Computed values

compound & symmetry & system & theory & result & experiment \\
\hline
PdZn & Pmmn & - & DFT-HSE06 & calculated energy band gap 0.00 eV & - \\
Ga6InP6Sb & R3m & - & DFT-r2SCAN & V/N 22.2 Å3/atom & - \\
Cu$_3$AsS$_4$ & P-43m & -0.8% biaxial strain in the (001) plane & DFT-PBEsol & V/N 17.8 Å3/atom & unstrained Cu3AsS4 (Pmn21): volume = 18.27 Å³/atom (diffraction) \\
Hf$_5$Ru & P4/mmm & on the lattice of Nb5Ru & BEEF-vdW & near-Fermi-level density of states (DOS, window half-width ≈ 0.2 eV) 1.256 states/eV per atom & - \\